Ag3SI (Pm-3m): calculated and measured properties

### Volume
| source | value | notes |
|---|---|---|
| vdW-DF2 | 27.34 Å³/atom | calculated |
| PBE | 24.86 Å³/atom | calculated |
| r2SCAN+rVV10 | 23.85 Å³/atom | calculated |
| PET-OMAD-S+D3(BJ) (machine-learned potential) | 21.98 Å³/atom | calculated |
| lab | 23.39 Å³/atom | diffraction |